Calculated properties

HSEsol predicts that HfTiNbAu (P4mm) has a V/N of 17.8 Å³ per atom. PET-MAD-S 1.6 (machine-learned potential) gives HfZr5C (Cm) a V/N of 21.1 Å³ per atom. Experiment gives CdAl2S4 (I-4) a volume of 22.82 Å³/atom (diffraction). PBEsol predicts that CdAl2S4 (P-42m) has a V/N of 22.0 Å³ per atom. r2SCAN gives ZnHgSe2 (Cm) (+1% uniaxial deformation along [001]) a V/N of 26.0 Å³ per atom. N12 gives K2AgAuTe2 (P-6m2) a V/N of 31.8 Å³ per atom. r2SCAN predicts that Cs2RbTlCl4 (I4/mmm) (+2% uniaxial strain along [001]) has a V/N of 39.6 Å³ per atom. r2SCAN gives AgBC4N4 (P-43m) a V/N of 18.9 Å³ per atom. PBEsol predicts that In2Al5Sb4As3 (R3m) (pressurized to 3 GPa) has a V/N of 26.6 Å³ per atom.